BP [R-3m] / HSE06@PBE / calculated minimum direct band gap: 3.305 eV; vs experiment: BP (F-43m): smallest direct gap 4.25 eV (film, photo- and electroreflectance)
NiCoSi4 [P4/mmm], -2.4% (001) biaxial strain / PBE / mean density of states in a window of roughly ±0.2 eV centred on EF: 0.178 states/eV per atom / strain-induced change in total energy: 10.53 meV atom⁻¹ / average in-plane stress (σxx + σyy)/2 (tensile > 0): -5.361 GPa